How well do first-principles methods describe Ce2PdIn8 (P4/mmm)?

Lattice constant c
- lab: 12.21 Å (powder X-ray diffraction)
- lab: 12.2 Å (tetragonal Ho2CoGa8-type, X-ray powder diffraction)
- calculated, DFT-PBEsol: 12.02 Å

Lattice constant a
- lab: 4.695 Å (tetragonal Ho2CoGa8-type, X-ray powder diffraction)
- lab: 4.688 Å (tetragonal Ho2CoGa8 type, single crystal, single-crystal X-ray diffraction)
- calculated, DFT-PBEsol: 4.653 Å

Band gap
- lab: 0 eV (a metal, no gap)
- calculated, DFT-PBEsol: 0.00 eV
- calculated, PBEsol+SOC: 0.00 eV
- calculated, DFT-PBE: 0.00 eV
- calculated, vdW-DF2: 0.00 eV
- calculated, mTASK: 0.00 eV
- calculated, DFT-r2SCAN: 0.00 eV